Simulation summary

## hcp zinc in P6$_{3}$/mmc, #194, uniaxially strained by +2% along [0001]
PBE results
remark: doubtful
⟨v$_{F}$⟩: 14.51 10⁵ m/s

## InAlY$_{2}$N$_{4}$ in I-4m2, #119
PBE results
computed min. direct gap: 1.747 eV

## tetragonal perovskite barium titanate, biaxially strained by +1.5% in the (100) plane
LDA results
strain energy per atom: 4.849 meV per atom
average in-plane stress (tensile positive): 4.117 GPa

## MnGa$_{2}$Se$_{4}$ (manganese gallium selenide) in I-42m, #121
PBE results
remark: not the ground state
largest atomic spin magnetic moment: 4.206 μB
observed: MnGa2Se4 (I-4): ordered moment 4.8 μB (for Mn, neutron powder diffraction at 4.2 and 3 K)

## HgCdTe$_{2}$ in P-4m2, #115, uniaxially strained by +2% along [100]
PW91 results
strain energy per atom: 1.497 meV per atom
uniaxial tensile stress (negative in compression): 0.708 GPa

## CuLaAsCl in R3m, #160
revPBE results
atomic volume: 35.6 Å3/atom

## alpha-cesium tin bromide, +2% uniaxial deformation along [110], cell otherwise fixed
GLLB-SC results
orientationally averaged effective hole mass (harmonic average): 0.118 m_0

## Ga$_{4}$Pt$_{4}$YLa in P4mm, #99, biaxially strained by +1% in the (001) plane
PET-OMat-S (machine-learned potential) results
strain energy per atom: 0.541 meV per atom
average in-plane stress (tensile positive): 0.426 GPa

## HgSb$_{4}$ in P2$_{1}$/c, #14
PBE results
elastic Debye temperature θ$_{D}$: 117.2 K

## BiCdO$_{2}$Cl in Cmcm, #63
LDA results
lowest Γ-point phonon frequency excluding acoustic modes (imaginary reported as negative): -38.87 1/cm

## PdNiP in P-62m
TPSS results
D(E) averaged from about 0.2 eV below to about 0.2 eV above E$_{F}$: 0.622 states/eV per atom

## In$_{2}$TeSe, sheet, uniaxially strained in-plane by -1%, normal to a shortest lattice vector
SevenNet-l3i5 (machine-learned potential) results
strain energy per atom: 0.401 meV per atom
2D uniaxial stress σ (positive in tension): -0.330 N/m

## ZnAl2S4 in Fd-3m, +0.8% uniaxial strain along [110]
PBE+rVV10L results
conduction-band effective mass: 0.38 m_0

## GaB$_{2}$N$_{3}$ in Imm2, #44, biaxially strained by +0.8% in the (001) plane
PET-OMAD-S (machine-learned potential) results
atomic volume: 7.5 Å3/atom

## InMn$_{2}$BiO$_{6}$ in R3, #146
CHGNet 0.3.0 (machine-learned potential) results
lowest Γ-point phonon frequency excluding acoustic modes (imaginary reported as negative): 91.40 1/cm

## Ga$_{2}$InSc$_{2}$N$_{5}$ in R3m, #160
LAK results
remark: doubtful: it includes the strain energy of another functional's geometry
heat of formation: -0.85 eV atom⁻¹

## Ta2Ru2RhCo3 in C2/m
PBEsol results
D(E) averaged from about 0.2 eV below to about 0.2 eV above E$_{F}$: 1.001 states/eV per atom

## PbSnGe$_{2}$ in P-4m2, #115, uniaxially strained by -0.75% along [100]
MACE-MPA-0 (machine-learned potential) results
atomic volume: 30.2 Å3/atom

## 27R-silicon carbide, ε$_{biax}$ = +2.4% in the (0001) plane, all other strains zero
GFN1-xTB (tight binding) results
computed min. direct gap: 3.109 eV
observed: unstrained SiC (3C, F-43m): smallest direct gap 6.0 eV (298 K)

## FeBi$_{2}$LaO$_{6}$ in R3, #146
PBE results
atomic volume: 15.7 Å3/atom

## RbCl (rubidium chloride) in P6$_{3}$/mmc, #194
HSE06@PBE results
computed min. direct gap: 5.882 eV
observed: RbCl (Fm-3m): band gap 8.3 eV

## cubic potassium tin iodide, under 6 GPa pressure
PBEsol results
atomic volume: 37.4 Å3/atom

## WS$_{3}$ (tungsten trisulfide) in P-42$_{1}$m, #113
rVV10 results
remark: doubtful: it includes the strain energy of another functional's geometry
ΔE (vs. P4/nmm phase): -155.7 meV per atom

## SnGeO2, sheet
PBE results
remark: doubtful
ionization potential: 5.62 eV

## FeCo in Cmmm, #65
MACE-MPA-0 (machine-learned potential) results
elastic Debye temperature θ$_{D}$: 470.7 K

## MgGeN$_{2}$ (magnesium germanium nitride) in P3m1, #156, shear strain of +2.25% between the [1-100] and [0001] directions
PBE results
strain energy per atom: 1.084 meV per atom
τ: 1.241 GPa

## SrPbTi2O6 in I-42m, +0.5% biaxial strain in the (001) plane
PBEsol results
relative change in the (001) interplanar spacing: -0.387 %

## B2 MgAg
MACE-MPA-0 (machine-learned potential) results
v$_{L}$ (polycrystal): 3.871 km/s
S-wave velocity of the polycrystalline material: 1.986 km/s
elastic Debye temperature θ$_{D}$: 250.3 K

## berlinite aluminum phosphate in P3$_{2}$21, #154, under 5 GPa pressure
PBE results
remark: doubtful
orientationally averaged effective hole mass (harmonic average): 4.824 m_0

## Ni$_{2}$PtFe in Pmma, #51
PBE results
total magnetic moment per atom: 1.18 μB per atom

## PtIr$_{2}$TiSi$_{4}$ in Pm, #6, uniaxially strained by -1% along [010]
r2SCAN results
D(E) averaged from about 0.2 eV below to about 0.2 eV above E$_{F}$: 0.440 states/eV per atom
strain energy per atom: 0.369 meV per atom
uniaxial tensile stress (negative in compression): -0.849 GPa

## InCoNb$_{2}$S$_{2}$ in Pm, #6, biaxially strained by -1.5% in the (001) plane
LDA results
D(E) averaged from about 0.2 eV below to about 0.2 eV above E$_{F}$: 0.548 states/eV per atom